Computed values

Task: estimate the r²SCANh result for spinel MnCr2S4.
Answer: theoretical band gap 1.87 eV

Task: estimate the HSE06+D3 result for M-type hexaferrite PbFe12O19 (remark: D3 may have made this false).
Answer: theoretical band gap 2.76 eV
Measurements on it find a band gap of 2.3 eV.

Task: estimate the revPBE+D3 result for CeWO4Cl in Pc, #7 (remark: D3 may have made this false).
Answer: volume per atom 15.8 A^3/atom
Experiment gives it a volume of 15.78 Å³/atom (298 K, diffraction).

Task: estimate the r²SCAN+rVV10 result for Gd2CuO4 in I4/mmm, #139.
Answer: volume per atom 12.6 A^3/atom
Experiment gives it a volume of 12.85 Å³/atom (diffraction).

Task: estimate the r²SCAN+rVV10 result for LaB6 in Pm-3m, #221.
Answer: cohesive energy 6.64 eV per atom
In experiments on LaB6 (Pm-3m), the cohesive energy is 6.249 eV per atom (atomisation enthalpy at 298 K, laser-induced fluorescence).

Task: estimate the PBE0 result for layered perovskite Sr2RuO4.
Answer: elastic modulus C33 259 GPa, elastic modulus C44 64.5 GPa and elastic modulus C66 58.8 GPa
Experimentally, it has a C33 of 257.2 GPa (tetragonal layered perovskite, single crystal, 4 K, resonant ultrasound spectroscopy), a C44 of 69.5 GPa (tetragonal layered perovskite, single crystal, 4 K, resonant ultrasound spectroscopy) and a C66 of 61.2 GPa (300 K, resonant ultrasound spectroscopy).

Q: What does PBE+D3 give for TiOCl in Pmmn, #59?
A: The ΔHf is -2.37 eV per atom.
Experiment gives it a formation enthalpy of -180 kcal/mol (298 K).

Q: What does GGA-PBEsol give for EuMnO3 in Pnma, #62?
A: The net spin moment is 0.65 μB/atom.

Q: What does r²SCAN give for MoF5 in C2/m, #12?
A: The ΔHf is -2.70 eV per atom.
As measured, it has a formation enthalpy of -1385 kJ/mol.

Q: What does optB86b-vdW give for GdB6 in Pm-3m?
A: The compression modulus is 171 GPa.
Experimentally, it has a bulk modulus of 190 GPa (single crystal, 298 K, X-ray compression).

Q: What does BEEF-vdW give for orthorhombic LaInO3?
A: The cell length a is 6.027 Å, the b-axis length is 8.365 Å and the lattice constant c is 5.798 Å.
When it is measured, a = 5.938, b = 8.214, c = 5.723 Å (295 K, X-ray diffraction, on the paper's own axes).

Q: What does LAK give for hexagonal FeGe?
A: The spin magnetic moment of Fe is 2.79 μB.
When FeGe (P6/mmm) is measured, the ordered moment is 1.67 μB (hexagonal, for Fe, 4.2 K).

Q: What does HSEsol give for zinc-blende GaP?
A: The theoretical band gap is 2.14 eV.
Measurements on GaP (F-43m) find a band gap of 2.35 eV (zincblende, 0 K).

Q: What does revPBE give for CaTi2O4-type MgCr2O4?
A: The spin magnetic moment of Cr is 2.31 μB.
In the lab, MgCr2O4 (I41/amd) shows an ordered moment of 2.08 μB (for Cr, neutron diffraction).

Q: What does vdW-DF2 give for orthorhombic Ru2Si3?
A: The cell length a is 11.452 Å, the b-axis length is 9.182 Å and the lattice constant c is 5.711 Å.
As measured, it has a = 10.991, b = 8.905, c = 5.495 Å (diffraction, on the paper's own axes).

Task: estimate the PBE+D3 result for xenotime TbPO4.
Answer: ΔHf -3.09 eV per atom
As measured, TbPO4 (I41/amd) has a formation enthalpy of -1969 kJ/mol (powder, 298.15 K, oxide-melt solution calorimetry).

Q: What does GGA-PBEsol give for Cs in Im-3m?
A: The cell length a is 6.005 Å.
When it is measured, a = 6.05 Å (bcc, equilibrium value at absolute zero).

Q: What does r²SCAN+D4 give for Heusler Co2MnSn?
A: The ΔHf is -0.16 eV per atom.
Measurements on it find a formation enthalpy of -62.41 kJ/mol (powder, 298 K, high-temperature direct synthesis calorimetry).

Q: What does evGW0 give for KAg2PS4 in I-42m, #121 (geometry: r2SCAN)?
A: The theoretical minimum vertical gap between the valence and conduction bands is 3.43 eV.

Q: What does GGA-PBEsol give for YAB (YAl3(BO3)4)?
A: The ΔHf is -2.90 eV per atom.

Task: estimate the AM05 result for L12 ScAl3 in Pm-3m.
Answer: ΔHf -0.47 eV per atom
In the lab, it shows a formation enthalpy of -174 kJ/mol (L12 ordered cubic, 300 K).

Task: estimate the PBE0 result for Ba4Ru3O10 in Cmce, #64.
Answer: spin magnetic moment of Ru 1.25 μB
Measurements on Ba4Ru3O10 (Cmce) find an ordered moment of 1 μB (for Ru, neutron powder diffraction).

Task: estimate the optB88-vdW result for CsCl-type TmAu in Pm-3m.
Answer: ΔHf -0.96 eV per atom

Q: What does SCAN give for Hg3Se2Br2 in C2/m, #12?
A: The cell length a is 17.978 Å, the b-axis length is 9.473 Å, the lattice constant c is 9.816 Å and the lattice angle β is 90.53 degrees.
As measured, Hg3Se2Br2 (C2/m) has a = 17.529, b = 9.408, c = 9.775 Å (on the paper's own axes).

Task: estimate the QSGW result for Tl2SnS3 in C2/m, #12 (based on the r²SCAN-rVV10 crystal structure).
Answer: theoretical band gap 2.17 eV
When it is measured, the band gap is 1.44 eV (indirect).

Task: estimate the rev-vdW-DF2 result for LaRu4P12 in Im-3, #204.
Answer: cell length a 8.094 Å
When it is measured, a = 8.06 Å (filled skutterudite).

Q: What does PBE+D3 give for rock-salt EuS?
A: The spin magnetic moment of Eu is 6.69 μB.

Q: What does revPBE+D3 give for Nd3Ga3Ge2O10S3 in P-62c, #190?
A: The ΔHf is -2.12 eV per atom.

Q: What does rVV10 give for Rb2In2(Te4O10)(TeO3)2 in P-1, #2?
A: The ΔHf is -1.39 eV per atom.

Q: What does r²SCAN give for RuB2-type OsB2?
A: The cohesive energy is 7.07 eV per atom.

Task: estimate the BEEF-vdW result for nichromite (NiCr2O4).
Answer: volume per atom 10.6 A^3/atom
Experiment gives it a volume of 10.24 Å³/atom (302 K, diffraction).

Q: What does RPBE give for Ba2YInSe5 in Cmc2_1, #36?
A: The volume per atom is 32.4 A^3/atom.
As measured, it has a volume of 29.37 Å³/atom (153 K, diffraction).